When the (11-20) surface of VW2CN2 [P-6m2] (4.3 Å film) is calculated with HSE, the computed band gap is 0.00 eV. We ran HSE on the (110) surface of Ca2HgSn [Fm-3m] (10.7 Å film) and found that its computed band gap is 0.19 eV. When the (010) monoclinic Ba$_{2}$CaUO$_{6}$ surface [P2$_{1}$/c, monoclinic] (9.1 Å film) is calculated with HSE, the computed band gap is 3.39 eV. When the (100) surface of KLiCrO4 [I-4] (13.8 Å film) is calculated with r²SCAN, the computed band gap is 3.23 eV. When the (100) surface of GeSiCSn [Pmm2] (5.4 Å film) is calculated with GGA-PBEsol, the computed band gap is 0.00 eV. When a (111) slab of ceria (cerium(IV) oxide) [Fm$\bar{3}$m, cubic] (6.2 Å film) is calculated with r²SCAN, the computed band gap is 2.10 eV. Experiment gives bulk CeO2 (fluorite, Fm-3m) a band gap of 3.2 eV (single crystal, UV-visible absorption). We ran HSEsol on Ti2NbWCo2 [I4/mmm] and found that its computed band gap is 0.00 eV. We ran SOGGA on the (100) tetragonal YPtAu$_{2}$ surface [I4/mmm, tetragonal] (8.1 Å film) and found that its computed band gap is 0.00 eV. We ran BEEF-vdW on the (010) monoclinic Pb$_{4}$SnSe$_{4}$Te surface [Cm, monoclinic] (8.7 Å film) and found that its computed band gap is 0.94 eV. Measurements on bulk Pb4SnSe4Te (alloy, Fm-3m) find a band gap of 0.14 eV (300 K, handbook value). We ran HSE on the (110) tetragonal Zr$_{3}$Au$_{2}$In surface [P4/mmm, tetragonal] (8.7 Å film) and found that its computed band gap is 0.00 eV. When the (10$\bar{1}$0) hexagonal Sc$_{2}$HfB$_{6}$ surface [P6/mmm, hexagonal] (18.8 Å film) is calculated with HSE12, the computed band gap is 0.00 eV. When the (100) tetragonal ScFe$_{4}$As$_{2}$ surface [P4$_{2}$/mnm, tetragonal] (3.5 Å film) is calculated with MGGAC, the computed band gap is 0.00 eV. We ran HSEsol on rhombohedral In$_{3}$Al$_{2}$N$_{4}$As [R3m, rhombohedral] and found that its computed band gap is 0.00 eV. We ran HSE on the (110) surface of Zr3GeO [Cmcm] (10.1 Å film) and found that its computed band gap is 0.00 eV. We ran B3LYP on rhombohedral Cs$_{6}$BiSbTe$_{6}$ [R3m, rhombohedral] and found that its computed band gap is 2.22 eV. When B4P3As [P3m1] is calculated with r²SCAN, the computed band gap is 1.15 eV. We ran HSE on the (110) surface of Ni3Te2Se4 [C2/m] (14.4 Å film) and found that its computed band gap is 0.00 eV. We ran HSE06+D3(BJ) on LaIBr [P21/m] and found that its computed band gap is 0.00 eV. When orthorhombic GeSeTe [I2$_{1}$2$_{1}$2$_{1}$, orthorhombic] is calculated with optB86b-vdW, the computed band gap is 0.32 eV. When orthorhombic Ga$_{3}$NAsSb [Imm2, orthorhombic] is calculated with HSE, the computed band gap is 0.00 eV. We ran HISS on a (10$\bar{1}$0) surface slab of Y$_{2}$Pt$_{4}$InAl (about 8 Å thick, with Ni for the outermost Pt) and found that its computed band gap is 0.00 eV. When the (010) monoclinic CaYO$_{2}$Cl surface [C2/m, monoclinic] (5.9 Å film) is calculated with r²SCAN+D3(BJ)-ATM, the computed band gap is 4.00 eV. When Mg2La3C [P2/m] is calculated with PBEsol+D3(BJ), the computed band gap is 0.00 eV. When monoclinic YSc$_{2}$InN$_{4}$ [C2/m, monoclinic] is calculated with PBE0, the computed band gap is 2.69 eV. When Rb3Te2Se [P3] is calculated with HSE, the computed band gap is 1.37 eV. When orthorhombic CsVSe$_{3}$ [C222$_{1}$, orthorhombic] is calculated with HISS, the computed band gap is 0.00 eV. We ran HSE on the (100) surface of YCoGe2 [Cmcm] (8.2 Å film) and found that its computed band gap is 0.00 eV. We ran r²SCAN on a (100) slab of orthorhombic tricobalt boride (Co$_{3}$B) [Pnma, orthorhombic] (7.6 Å film) and found that its computed band gap is 0.00 eV. When bulk Co3B (Pnma) is measured, the band gap is 0 eV (a metal, no gap). We ran HSE03 on the (100) tetragonal CrCo$_{3}$ surface [I4/mmm, tetragonal] (3.5 Å film) and found that its computed band gap is 0.00 eV. We ran GW (G₀W₀@PBEsol) on monoclinic Zn$_{2}$Cd$_{3}$STe$_{4}$ [Cm, monoclinic] and found that its computed band gap is 1.27 eV. We ran MS2 on Ir2Sb2TeS [P21] and found that its computed band gap is 0.91 eV. When a (001) surface slab of Co$_{2}$PtNi$_{2}$ (about 8 Å thick ({110} on the underlying tetragonal axes), with Fe for the outermost Co) is calculated with HSE, the computed band gap is 0.00 eV.